Simulation summary

Compound	Symmetry	Case	Functional	Result	expt.
rhombohedral barium titanate	R3m	biaxially strained by +2% in the (0001) plane	AM05	volume 13.5 Å³ per atom	unstrained BaTiO3 (R3m): volume 12.84 Å³/atom (diffraction)
SbGa2P2As	Imm2	-	MS2	calculated band gap 0.00 eV	-